Calculated properties

Calculations on Zn substituting for Al (5-fold site) in Al2SiO5 [Pnnm] (1 in 8) with HSE06@PBE yield a theoretical width of the largest electronic gap close to E<sub>F</sub> of 5.475 eV, a theoretical E<sub>gap</sub> (HOMO-LUMO) of 0.765 eV, a total magnetic moment per cell of 1 μ_B and a largest on-site spin moment of 0.124 μ_B. Measurements on undoped Al2SiO5 (andalusite, Pnnm) find a band gap of 9.2 eV (300 K, normal-incidence specular reflectance). With r2SCAN meta-GGA, we obtain for a two-dimensional (2D) nanosheet of NiO<sub>8</sub>ICl [R3] (2 ML) (remark: doubtful) an ionisation energy of 8.66 eV. With DFT (PBEsol), we obtain for V<sub>S</sub><sup>×</sup> in CdZnSSe [Pmm2] (+0.75% equibiaxial strain parallel to (100) ({100} of the underlying tetragonal lattice), 32-atom simulation cell, pure elements as reservoirs) a ΔE<sub>f</sub> of 2.96 eV. Calculations on GeSi<sub>2</sub>C<sub>2</sub>Sn [Cm] with DFT (PBE) (remark: doubtful: it includes the strain energy of another functional's geometry) yield an enthalpy of formation of 0.43 eV/atom. Calculations on a two-dimensional (2D) nanosheet of HfVSe<sub>4</sub> [P2/m] (2 ML) with PBE+D3(BJ) yield a magnetization M of 0.19 μB/atom. With DFT (PBEsol), we obtain for Li<sub>2</sub>TaNbO<sub>6</sub> [R3] an elastic-constant Debye temperature T<sub>D</sub> of 388.9 K. Calculations on GaZrP<sub>2</sub>F [Amm2] with DFT (PBEsol) yield a cell length a of 7.448 Å, a b-axis lattice constant of 3.833 Å, a length of lattice vector c of 6.638 Å, a mass per unit volume of 4.239 g/cm3, an average nearest-neighbour interatomic distance of 2.336 Å and a mean bond length at the Zr site for 6-fold coordination of 2.623 Å. Calculations on the (001) face of GeSiO<sub>4</sub> [P2<sub>1</sub>/c] (9.3 Å thick) with PBEsol+D3(BJ) yield a CBM depth below vacuum of 4.55 eV. Calculations on the (010) face of LiBC<sub>5</sub> [Amm2] (11.5 Å thick) with RPBE (remark: doubtful: it includes the strain energy of another functional's geometry) yield a surface energy γ of 2.99 J/m². With rev-vdW-DF2, we obtain for Cd4Hg2SeSTe4 [C2, monoclinic] an average volume per atom of 33.5 Å³ per atom. Calculations on C substituting for N in GaAl3N4 [P-43m] (25% C) with DFT (PBE) yield a total magnetic moment per cell of 0.994 μ_B and a largest on-site spin moment of 0.449 μ_B. Calculations on the (11-20) face of Mg<sub>2</sub>Cd<sub>3</sub>Te<sub>5</sub> [R3m] (6.9 Å thick) with SevenNet-0 (machine-learned potential) yield a surface energy γ of 0.24 J/m². Calculations on the (110) face of AlSb (aluminium antimonide) (8.7 Å thick) with r2SCAN meta-GGA yield a CBM depth below vacuum of 4.18 eV. Experiment gives it an electron affinity of 3.6 eV ((110) face, photoelectric threshold minus the band gap). With revPBE, we obtain for P<sub>Ga</sub><sup>×</sup> (site 2 of 2) in In<sub>3</sub>Ga<sub>2</sub>P<sub>3</sub>Sb<sub>2</sub> [Cm] (30-atom simulation cell, with respect to the elemental phases) (remark: doubtful: it includes the strain energy of another functional's geometry) a ΔE<sub>f</sub> of 2.08 eV. Calculations on the (001) face of C54 titanium disilicide [Fddd] (10.6 Å thick) with r2SCAN meta-GGA yield a N(E) within ~0.2 eV of E<sub>F</sub> of 0.521 states/eV per atom. With rev-vdW-DF2, we obtain for the (010) surface of In2GaP2As [Imm2] (18.4 Å film) a CBM depth below vacuum of 4.44 eV. Calculations on V<sub>Se</sub><sup>×</sup> (site 2 of 4) in a sheet of GeSb<sub>2</sub>Se<sub>4</sub> (supercell of 28 atoms) with DFT-LDA (remark: doubtful) yield a CBM depth below vacuum of 4.92 eV. With vdW-DF-cx, we obtain for the (100) face of In<sub>4</sub>S<sub>5</sub>Se [C2] (9.7 Å thick) an ionisation energy of 5.95 eV. With DFT (PBE), we obtain for a neutral W-on-Al antisite (site 3 of 5) in WMoAl10 [P312] (36-atom cell) an average outward displacement of the defect's nearest neighbors of -0.017 Å and a largest atomic shift in the host crystal of 0.056 Å. Calculations on brucite MgH<sub>2</sub>O<sub>2</sub> [P-3m1] with r²SCAN+D3(BJ) yield a cell length a of 3.118 Å, a length of lattice vector c of 4.575 Å, a mass per unit volume of 2.515 g/cm3, an average nearest-neighbour interatomic distance of 1.186 Å and an average spacing between neighboring layers of 4.575 Å. As measured, it has a = 3.143, c = 4.766 Å and a density of 2.36 g/cm³ (brucite). Calculations on CdSnAs2 [R-3m] with rSCAN yield a N(E) within ~0.2 eV of E<sub>F</sub> of 0.521 states/eV per atom and a mean Fermi speed of 7.685 10⁵ m/s. Calculations on CdIn2O4 [I41/amd] with MS2 yield a theoretical width of the largest electronic gap close to E<sub>F</sub> of 1.028 eV and a theoretical E<sub>gap</sub> (HOMO-LUMO) of 1.028 eV. Calculations on Na<sub>i</sub><sup>×</sup> in Suzuki-type Na<sub>6</sub>CdCl<sub>8</sub> (supercell of 30 atoms) with HSE06 hybrid DFT (remark: doubtful) yield a total magnetic moment per cell of 0.999 μ_B. Calculations on BiSbSe<sub>2</sub>Te [P2/m] with PBEsol+D3(BJ) yield a conduction-band effective mass of 0.11 m0. With Tersoff (force field), we obtain for Si<sub>3</sub>Ge [P-4m2] a highest zone-center phonon frequency of the computed cell of 517.9 cm^-1 and an enthalpy of mixing ΔH<sub>mix</sub> with respect to pure Fd-3m silicon and Fd-3m germanium of 5.782 meV/atom. Calculations on Pb substituting for Bi (site 3 of 3) in PtBi2 [P31m] (16.7% Pb) with DFT (PBEsol) yield a N(E) within ~0.4 eV of E<sub>F</sub> of 0.437 states/eV per atom. Calculations on In2NP [P3m1] with DFT (PBE) yield a cell length a of 3.883 Å and a length of lattice vector c of 6.430 Å. Calculations on a sheet of ZrTiSe2Te2 with DFT (PBEsol) (remark: doubtful) yield a WF of 5.06 eV. Calculations on the (11-20) face of HfZrTiN<sub>3</sub> [P3m1] (9.4 Å thick) with r2SCAN meta-GGA yield a N(E) within ~0.2 eV of E<sub>F</sub> of 0.378 states/eV per atom. Calculations on the (11-20) face of InGaZnO<sub>4</sub> (indium gallium zinc oxide) [R3m] (6.6 Å thick) with r2SCAN meta-GGA yield an ionisation energy of 6.51 eV. With BLYP, we obtain for the (110) surface of B2 AlRu [Pm-3m] (10.5 Å film) a N(E) within ~0.2 eV of E<sub>F</sub> of 0.940 states/eV per atom. Calculations on the (010) surface of GeSi2N4 [P21/m] (5.9 Å film) with DFT (PBEsol) yield a CBM depth below vacuum of 4.65 eV.